First-principles data

compound	symmetry	system	method	remark	result	experiment
rock-salt GeS	Fm-3m	-	PET-OMat-S (machine-learned potential)	-	volume 20.1 Å³/atom	GeS (Pnma): volume 20.54 Å³/atom (diffraction)
Sn3PbSi	R3m, No. 160	-	LAK	doubtful: it includes the strain energy of another functional's geometry	formation energy 0.20 eV/atom	-
CdF2	-	freestanding sheet, uniaxially strained by +1.6% along a shortest lattice vector	RPBE	-	electron effective mass 0.58 m_e	-
SiO2	C2/c	-4.5% uniaxial strain along [010]	PBE+D3(BJ)	doubtful	hole mass (harmonic mean over directions) 3.581 m_e	-
NaLi5Bi2	P3m1	-	AM05	-	hole mass (harmonic mean over directions) 0.178 m_e	-
Pb2BiNbO6	Pmm2, No. 25	-	DFT (PBE)	-	volume 18.0 Å³/atom	-
BaFCl	P4/nmm, No. 129	ε_biax = -1.5% in the (100) plane	DFT (PBEsol)	-	hole mass (harmonic mean over directions) 1.330 m_e; energy relative to the unstrained cell 3.131 meV/atom; mean in-plane stress, positive in tension -1.327 GPa	-
InI	Cmcm, No. 63	-	DFT (PBE)	-	bulk modulus 11 GPa	-
Pt3SSe5	-	sheet	revTPSS	doubtful	electron affinity 4.17 eV	-
SnGeN2	Ima2, No. 46	+2.4% [001]/[100] shear strain	DFT (PBEsol)	-	hole mass (harmonic mean over directions) 0.568 m_e; energy relative to the unstrained cell 1.206 meV/atom; shear stress 1.170 GPa	-
InGaAl2S6	R3	-	MACE-MPA-0 (machine-learned potential)	-	formation energy -0.73 eV/atom	-
InGa3N4	P-4m2, No. 115	-	DFT (PBEsol)	-	calculated smallest direct gap 0.861 eV	In0.25Ga0.75N (alloy, wurtzite, P63mc): band gap 2.71 eV (film, spectroscopic ellipsometry)
Sn4ZnS5	I4/mmm	at 1.5 GPa	HSE06 hybrid DFT	-	calculated smallest direct gap 1.102 eV	-
FeAs	P6_3/mmc, No. 194	-	PET-OMat-S (machine-learned potential)	-	volume 14.2 Å³/atom	FeAs (Pnma): volume 13.81 Å³/atom (diffraction)
AlW	P3m1	-	DFT (PBE)	-	density of states within about 0.2 eV of the Fermi level 0.657 states/eV per atom	-
MgCd3Zn3O7	Cm, No. 8	-	PBE0@PBE	-	calculated band gap 2.43 eV	-
MgCd2SeTe2	P3m1, No. 156	uniaxial [1-100] strain of -2.4%, laterally clamped	DFT (PBEsol)	doubtful	mean electronic relative permittivity 7.488; long-wavelength refractive index (mean over directions) 2.736	-
CsAlSe2	Fd-3m	-	WC	-	volume 38.3 Å³/atom	-
D03 Mn3Ga	-	ferromagnetic (110) planes stacked antiferromagnetically	DFT (PBEsol)	-	volume 11.4 Å³/atom	-
Ti3N2O3	Cmc2_1, No. 36	-	DFT (PBE)	-	electron effective mass 1.39 m_e	-
SrAsFeReO6	R3, No. 146	-	MS2	-	magnetic moment 0.20 μB/atom	-
Ba4MgCdSn2	R-3m, No. 166	-	DFT (PBE)	-	lowest optical phonon at the zone centre (negative if imaginary) 40.85 cm⁻¹	-
Ru2Br3I3	Amm2, No. 38	(100) plane strained biaxially by +1.6%, remaining dimensions unchanged	PBE+D3(BJ)	-	mean distance to the nearest neighbour 2.586 Å; shortest distance from Br to its first shell of neighbours 2.538 Å; longest distance from Br to its first shell of neighbours 2.548 Å	-
ZnSiO3	R32	-	DFT (PBE)	doubtful	hole mass (harmonic mean over directions) 1.341 m_e	-